DFT results

BaSr$_{2}$Zn$_{4}$ (No. 71)
functional: GGA-PBEsol
cell volume per atom: 28.6 Å3/atom

Ag$_{6}$BiPS$_{6}$ (No. 146)
functional: PBEsol+D3(BJ)
directionally averaged hole effective mass (harmonic mean): 0.428 m_0

ScCuAlSn (Pmmm)
functional: GGA-PBEsol
lowest optical phonon frequency at Γ (imaginary shown as negative): 62.02 cm⁻¹

cubic lanthanum gallate
functional: r²SCAN
cell volume per atom: 11.7 Å3/atom
observed: LaGaO3 (Pnma): volume = 11.78 Å³/atom (diffraction)

wurtzite zinc sulphide, shear strain of +3.6% between the [1-100] and [11-20] directions
functional: GGA-PBEsol
directionally averaged hole effective mass (harmonic mean): 0.443 m_0
strain energy: 2.585 meV atom⁻¹
shear stress: 1.195 GPa
observed: unstrained ZnS (P63mc): hole mass = 1.4 m_e (along c, top)

Ac$_{2}$NOCl (No. 156)
functional: HSE
computed band gap: 2.80 eV

cadmium indium sulfide (CdIn$_{2}$S$_{4}$) (No. 166)
functional: HSE06+D3
electron band mass: 0.33 m_0
observed: CdIn2S4 (Fd-3m): electron mass = 0.19 m_e (single crystal, density-of-states mass from Seebeck and Hall measurements)

Sr$_{7}$In$_{3}$O$_{2}$ (No. 65)
functional: MACE-MPA-0 (machine-learned potential)
G$_{Hill}$: 24.19 GPa
E$_{Hill}$: 59.36 GPa
polycrystalline Poisson's ratio ν (Hill average): 0.227
v$_{L}$ (polycrystal): 3.807 km/s
v$_{t}$ (polycrystal): 2.263 km/s
elastic-constant Debye temperature T$_{D}$: 242.8 K

KCoC$_{4}$O$_{4}$ (No. 82)
functional: HSE
cell volume per atom: 18.0 Å3/atom
observed: KCoC4O4 (C2/c): volume = 17.84 Å³/atom (diffraction)

LiAlSe2 (Aem2)
functional: TASK
electron band mass: 0.40 m_0

calcium hexaboride (CaB$_{6}$) (No. 221)
functional: HSE
incompressibility: 156 GPa
observed: bulk modulus = 170 GPa (powder, synchrotron XRD in a diamond anvil cell at room temperature)

NiAgSn$_{2}$ (No. 11)
functional: HSE
N(E) within ~0.2 eV of E$_{F}$: 0.298 states/eV per atom